| crystal | symmetry | case | functional | remark | result | experiment |
|---|---|---|---|---|---|---|
| Be3SnS2Te2 | P3m1 | pressure: 6 GPa | PET-OMat-S (machine-learned potential) | without LO-TO splitting | highest zone-center phonon 701 cm⁻¹ | - |
| Ba2Lu2O5 | P4/mmm | - | r2SCAN meta-GGA | - | electron effective mass 0.68 electron masses | - |
| Zn5S2Se2Te | R3m | ε_biax = +3% in the (10-10) plane | HSE12+SOC | - | volume 23.7 Å³ per atom | - |
| ordered CaS0.5Te0.5 | R-3m | - | GGA-PBEsol | - | volume 26.5 Å³ per atom | - |
| Li2MgSiSe4 | I-4 | - | GGA-PBEsol | - | bulk modulus 36 GPa | - |
| Ta2Pb | I4/mmm | - | TM | - | density of states within about 0.2 eV of the Fermi level 0.420 states/eV per atom; mean Fermi velocity 5.213 10⁵ m/s | - |
| β-TaNO | - | - | CAM-B3LYP | - | computed smallest direct gap 6.349 eV | smallest direct gap = 2.67 eV (powder, optical) |
| Ge7S5SeTe | R3m | - | PBE0 | doubtful: it relaxed to a cell whose proportions differ from the given one's by over 8% | computed band gap 1.01 eV | - |
| CaN2Cl2 | C2/m | - | vdW-DF-cx | - | volume 25.7 Å³ per atom | - |
| ScSbS3 | R3c | - | GGA-PBEsol | - | static dielectric constant 46.2 | - |
| Co2FeGa | P4/mmm | - | GGA-PBEsol | - | lowest optical phonon at the zone centre (negative if imaginary) 128.3 cm⁻¹ | - |
| AgIn2GaF6 | P-3m1 | - | r2SCAN meta-GGA | - | volume 18.1 Å³ per atom | - |
| Pt2CuAl | P4/mmm | - | LAK | - | volume 14.2 Å³ per atom | - |
| Sr2Ca4TeSe2S3 | C2 | - | r2SCAN meta-GGA | doubtful | electron effective mass 0.41 electron masses | - |
| Hf4CoAg | P4/mmm | - | DFT-LDA | - | density of states within about 0.4 eV of the Fermi level 0.774 states/eV per atom; spin polarisation near the Fermi level -2.66 %; largest spin moment on one atom 0.211 μB | - |
| β-silicon nitride | - | ε_biax = +1% in the (0001) plane | TPSSh | - | computed smallest direct gap 5.602 eV | unstrained Si3N4 (γ, spinel, Fd-3m): band gap = 5.05 eV (direct) |